Computed values

[HSEsol] (001)-oriented SnOS surface [P2₁3], 5.7 Å thick film: CBM depth below vacuum = 5.37 eV
[SevenNet-l3i5 (machine-learned potential)] (110)-oriented Fe₂CoNi surface [Pmmm], 4.0 Å thick film: surface energy = 1.88 J/m²
[hybrid DFT (HSE06)] ordered Sn₀.₅Si₀.₃₇₅Ge₀.₁₂₅ [Cm] (remark: doubtful: it includes the strain energy of another functional's geometry): enthalpy of mixing ΔH_mix from the Imm2 end members SnGe and SnSi = 4.148 meV per atom
[HSE06@PBE] Ga3Sb2P [Imm2], (010) surface, 18.7 Å film: CBM depth below vacuum = 3.98 eV
[PET-OMat-S (machine-learned potential)] (010)-oriented W₃GeSi₅ surface [Fmm2], 20.7 Å thick film: surface energy = 2.02 J/m²
[DFT (r2SCAN)] PtPd₃Ni₂Si₃ [Amm2]: DOS within ~0.4 eV of EF = 0.216 states/eV per atom
[DFT (r2SCAN)] ordered ZnS₀.₆₂₅Se₀.₃₇₅ [P3m1]: cell parameter a = 3.881 Å, c-axis length = 25.44 Å
[HSE06@PBE] SiH [P-3m1], 2D slab, 1 ML: ionization energy = 5.51 eV
[PBE+D3] CuGaSSe [Cc], Cu-site Cd (Cd_Cu), 25% Cd doping, +0.75% biaxial strain in the (001) plane ({001} in the parent tetragonal cell): theoretical HOMO-LUMO gap = 0.000 eV
[mBJ] Hf₃SnO₈ [Immm], Hf-site Al (Al_Hf) (site 1 of 2), on 1 of 6 sublattice sites: theoretical widest DOS gap near the Fermi level EF = 3.925 eV, theoretical HOMO-LUMO gap = 0.040 eV
[r2SCAN+D3(BJ)] Sn4TeS3Se4 [P3m1], sheet, 2 layers (remark: doubtful): ionization energy = 6.15 eV
[hybrid DFT (HSE06)] Cs₃Bi₂Br₉ (caesium bismuth bromide) [P-3m1]: theoretical band gap = 3.30 eV [experiment: band gap 2.5 eV]
[DFT (LDA)] CsCl-type ScAg: average volume per atom = 18.7 Å3/atom [experiment: volume 19.86 Å³/atom (diffraction)]
[DFT (LDA)] (110)-oriented zinc-blende Si₀.₅Ge₀.₅ surface, H-terminated 3.9 Å slab: ionization energy = 5.11 eV
[revPBE+D3(BJ)] GaSe (gallium(II) selenide) [P6₃/mmc], (10-10) facet, 13.0 Å thick film: theoretical band gap = 0.00 eV [experiment: bulk GaSe (phase not stated): band gap 2.05 eV (298 K)]
[DFT (PBEsol)] ordered Nb₀.₅Ta₀.₅Si [Pmm2]: DOS within ~0.4 eV of EF = 0.406 states/eV per atom
[HSE06@PBE] Ge2Si3 [C2/m], (001) surface, 5.3 Å film, hydrogen-capped: theoretical band gap = 3.05 eV
[DFT (PBEsol)] ordered Ga₀.₅Al₀.₅P [Cm]: cell parameter a = 12.79 Å, b-axis length = 3.858 Å, c-axis length = 6.679 Å, lattice angle β of the conventional cell = 100.1 °
[DFT (LDA)] (10-10)-oriented Fe2P-type Pd₂Ge surface, 11.5 Å thick film: DOS within ~0.2 eV of EF = 0.282 states/eV per atom
[PBE+D3] ordered Ga₀.₅Al₁.₅O₃ [R3], neutral O vacancy (V_O) (site 1 of 2), 40-atom cell, chemical potentials of the pure elements (remark: doubtful: it includes the strain energy of another functional's geometry): E_f = 5.43 eV
[SevenNet-0+D3(BJ) (machine-learned potential)] tetragonal lanthanum oxide fluoride, neutral La self-interstitial (Laᵢ), 24-atom cell, chemical potentials of the pure elements: E_f = 4.97 eV
[DFT (PBEsol)] (110)-oriented ordered InP₀.₅As₀.₅ surface [I-42d], 17.2 Å thick film: ionization energy = 4.94 eV
[r2SCAN+rVV10] rhombohedral chromium trichloride: average volume per atom = 21.9 Å3/atom [experiment: CrCl3 (P3212): volume 22.60 Å³/atom (diffraction)]
[PBE+D3(BJ)] Hf₂TaS₅Se [Cm]: average volume per atom = 20.8 Å3/atom
[PBE0@PBE] Mo4SSe7 [Pm], neutral Se vacancy (site 2 of 7), 24-atom cell: theoretical widest DOS gap near the Fermi level EF = 1.457 eV, theoretical HOMO-LUMO gap = 1.457 eV
[rev-vdW-DF2] ordered MoSe₀.₅Te₁.₅ [P2₁/m], 2D slab, 2 monolayers: average nearest-neighbor distance ⟨dNN⟩ = 2.635 Å, z_max − z_min of the atomic positions = 10.61 Å, mean layer spacing = 6.946 Å
[DFT (LDA)] (001)-oriented W₂MoSi₆ surface [Immm], 4.8 Å thick film: DOS within ~0.2 eV of EF = 0.903 states/eV per atom
[DFT (r2SCAN)] (11-20)-oriented WC-type niobium mononitride surface, 5.9 Å thick film: surface energy = 3.13 J/m²
[DFT (PBEsol)] YGa₂AlN₄ [P3m1]: average volume per atom = 12.6 Å3/atom
[HSE06@PBE] wurtzite CdTe [P63mc], (10-10) surface, 8.1 Å film: theoretical Eg^dir = 2.002 eV [experiment: CdTe (P63mc): band gap 1.47 eV (film, UV-Vis absorption)]
[SevenNet-l3i5 (machine-learned potential)] zinc-blende tin monocarbide [F-43m], neutral C vacancy (V_C), in the tin-rich limit, using a cell of 32 atoms: E_f = 1.33 eV
[DFT (PBEsol)] langasite-type Sr₃Al₃Si₂TaO₁₄: theoretical widest DOS gap near the Fermi level EF = 4.661 eV, theoretical HOMO-LUMO gap = 4.661 eV